DFT results

monoclinic V2NaRbO6 [C2/c] was studied in r²SCAN+rVV10, where its mean atomic volume equals 15.2 Å^3/atom. ScPdP [Pnma] was studied in DFT (r2SCAN), where its mean atomic volume equals 15.8 Å^3/atom. Na4VO4F [Cc] was studied in DFT-PBE, where its mean atomic volume equals 15.5 Å^3/atom. Within r²SCAN+U, LiCrF4 [C2] is found to have a mean atomic volume of 10.5 Å^3/atom. La2TiVO6 [R-3] was studied in hybrid DFT (HSE06), where its mean atomic volume equals 12.2 Å^3/atom. tetragonal NaMnO2 (sodium manganese dioxide) [I-42d] was studied in r²SCAN+U, where its mean atomic volume equals 12.0 Å^3/atom. As measured, NaMnO2 (C2/m) has a volume of 10.70 Å³/atom (diffraction). Within DFT (r2SCAN), orthorhombic Lu3Ge4 [Cmcm] is found to have a mean atomic volume of 20.6 Å^3/atom. rhombohedral Ta3LuSr2O11 [R-3c] was studied in hybrid DFT (HSE06), where its mean atomic volume equals 12.6 Å^3/atom. BiFeF6 [R-3] was studied in r²SCAN+U, where its mean atomic volume equals 15.2 Å^3/atom. Within DFT (r2SCAN), tetragonal Hg6Sm7Si2 [I4/mmm] is found to have a mean atomic volume of 26.4 Å^3/atom. Within r²SCAN+rVV10, tetragonal AlCuCs2Cl6 [I-42m] is found to have a mean atomic volume of 34.7 Å^3/atom. cubic Ru4YP12 [Im-3] was studied in r²SCAN+rVV10, where its mean atomic volume equals 15.3 Å^3/atom. Within DFT-PBE, monoclinic Be5Ge3Si2N10 [Cm] is found to have a mean atomic volume of 9.1 Å^3/atom. Within r²SCAN+U+rVV10, triclinic Pt5Mn2O12 [P-1] is found to have a mean atomic volume of 12.3 Å^3/atom. Within r²SCANh, monoclinic HgSO4 (mercuric sulfate) [C2/c] is found to have a mean atomic volume of 13.2 Å^3/atom. As measured, HgSO4 (Pmn21) has a volume of 12.65 Å³/atom (diffraction). Within DFT (r2SCAN), orthorhombic AlRhY [Pnma] is found to have a mean atomic volume of 19.1 Å^3/atom.